Computed values

compound, space group, case, theory, remark, result, experimental value
MoSn₅(100) surface, "I4/mcm, no. 140", 10.7 Å slab, hybrid DFT (HSE06), doubtful: it includes the strain energy of another functional's geometry, surface energy 0.81 J/m², -
A15 V3Ir, Pm-3n, "Pt substituting for Ir, 25% Pt", hybrid DFT (HSE06), -, density of states within about 0.4 eV of the Fermi level 0.571 states/eV per atom, -
InSc₇, "Fm3̄m, no. 225", "substitutional Hf impurity at the Sc site (Hf_Sc) (next to 2 In and 10 Sc), substituted fraction x = 1/28", DFT (PBEsol), -, substitution energy 0.18 eV, -
InNb₁₅, "Pm3̄m, no. 221", "neutral Nb vacancy defect (Vac_Nb) (site 4 of 4), 32-atom simulation cell", N12, -, density of states within about 0.4 eV of the Fermi level 1.167 states/eV per atom, -
As₂CrSc(112̄0) surface, "R3̄m, no. 166", 3.8 Å slab, hybrid DFT (HSE06), -, work function 4.45 eV, -
NbCrTe5, P21/m, -, PBEsol+DMFT, -, largest lasting moment of a d shell in the paramagnet 3.229 μB; largest instantaneous moment of a d shell 3.462 μB, -
CoGeSc₂Si, "C2/m, no. 12", -, GAM, -, density of states within about 0.2 eV of the Fermi level 0.673 states/eV per atom, -
F₁₄In₂Lu₃Sc, "Imm2, no. 44", -, SevenNet-0 (machine-learned potential), -, formation energy -3.61 eV per atom, -
Ca₂P₃Pt₇Sc, "I4̄m2, no. 119", "neutral Ne at an interstitial site (Neᵢ), 26-atom simulation cell", DFT (r2SCAN), -, largest shift of a host atom 0.237 Å, -
Mg2Si, Fm-3m, "(311) surface, 5.7 Å film", DFT (r2SCAN), -, surface energy 1.32 J/m², -
Sr2As, I4/mmm, -, r²SCAN+D3(BJ), -, theoretical gap between filled and empty levels 0.000 eV, -
Mo₂S₈TaV, "P6̄m2, no. 187", "neutral S vacancy defect (Va_S) (site 4 of 4), 36-atom cell, chemical potentials of the pure elements", HSE06+D3(BJ), doubtful: it includes the strain energy of another functional's geometry, formation energy 1.78 eV, -
Cr₈W(110) surface, "I4/mmm, no. 139", 12.1 Å slab, TASK, -, theoretical band gap 0.00 eV, -
B1 LuSe, -, -, vdW-DF-cx, -, bulk modulus 93 GPa, -
HgS₃TeZn₃, "P3m1, no. 156", "substitutional P impurity at the Te site (P_Te), substituted fraction x = 1/4", DFT (r2SCAN), "doubtful: the moment doesn't fit the electron count, so bands are partly filled on this k-mesh", net spin moment of the cell 0.556 μB; largest spin moment on one atom 0.093 μB, -
CdHgSe₂(010) surface, "Cm, no. 8", 8.7 Å slab, hybrid DFT (HSE06), -, theoretical band gap 1.65 eV, -
CsCuK₄O₂Se, "P4/mmm, no. 123", "substitutional Zn impurity at the Cu site (Zn_Cu), substituted fraction x = 1/4", DFT (r2SCAN), -, lattice constant a 5.322 Å; lattice constant c 9.362 Å; mean distance from the doped site to its 2 nearest neighbours 1.763 Å; change in volume per atom 1.261 %, -
SnGeTe3, Ima2, "Cu substituting for Sn, 1 in 6", hybrid DFT (HSE06), -, density of states within about 0.4 eV of the Fermi level 0.144 states/eV per atom, -
CoScSi₂Ti, "C2/m, no. 12", "substitutional Fe impurity at the Co site (Fe_Co), substituted fraction x = 1/6", DFT (LDA), -, density of states within about 0.4 eV of the Fermi level 0.674 states/eV per atom, -
K₆O₂Se(112̄0) surface, "P3̄1m, no. 162", 10.3 Å slab, DFT (PBEsol), -, surface energy 0.27 J/m², -
Co₂GeMn, "Fm3̄m, no. 225", -, BEEF-vdW, -, density of states within about 0.4 eV of the Fermi level 0.363 states/eV per atom; spin polarisation near the Fermi level 76.21 %; largest spin moment on one atom 3.026 μB, "ordered moment = 3.25 μB (for Mn, XMCD)"
BaIrP, "P2₁3, no. 198", "substitutional S impurity at the P site (S_P), substituted fraction x = 1/8", r²SCAN+SOC, doubtful: it includes the strain energy of another functional's geometry, substitution energy 0.04 eV, -
La2Pd6P, -, "(0001) film, about 11 Å thick (on the ordered crystal's own axes)", hybrid DFT (HSE06), -, theoretical band gap 0.00 eV, -
GeNi₂SiTi₂(010) surface, "Pmc2₁, no. 26", 14.0 Å slab, HISS, -, theoretical band gap 0.00 eV, -
Rh8In, I4/mmm, "(100) surface, 8.1 Å film", DFT (PBEsol), -, surface energy 2.62 J/m², -
Ca₃MgOS₃, "Amm2, no. 38", -, mTASK, -, hole mass (harmonic mean over directions) 0.803 m_e, -
Au₈Sn, "I4/mmm, no. 139", -, DFT (PBEsol), -, volume 17.6 Å³ per atom, -
In6GaBi2, -, "(001) film, about 8 Å thick (on the ordered crystal's own axes), with Sn for the outermost In", DFT (r2SCAN), doubtful, density of states within about 0.2 eV of the Fermi level 0.572 states/eV per atom, -
Bi₂NTi₆, "P3̄m1, no. 164", -, r²SCAN+D3(BJ), -, density of states within about 0.4 eV of the Fermi level 0.942 states/eV per atom, -
AuCa₆Sb₂, "P6̄2m, no. 189", -, DFT (PBEsol), "doubtful: the k-mesh, or the interpolation on it, may be too coarse", density of states within about 0.2 eV of the Fermi level 0.311 states/eV per atom, -
Sc4O, Pm-3m, "neutral Sc vacancy (14-fold site), 35-atom cell", DFT (PBEsol), -, density of states within about 0.4 eV of the Fermi level 1.350 states/eV per atom, -
CdHg₄S₂Se₃(100) surface, "Imm2, no. 44", 6.4 Å slab, DFT (r2SCAN), -, mean distance to the nearest neighbour 2.568 Å; distance between the film's outermost nuclei 4.755 Å; shortest distance between two atoms 2.494 Å, -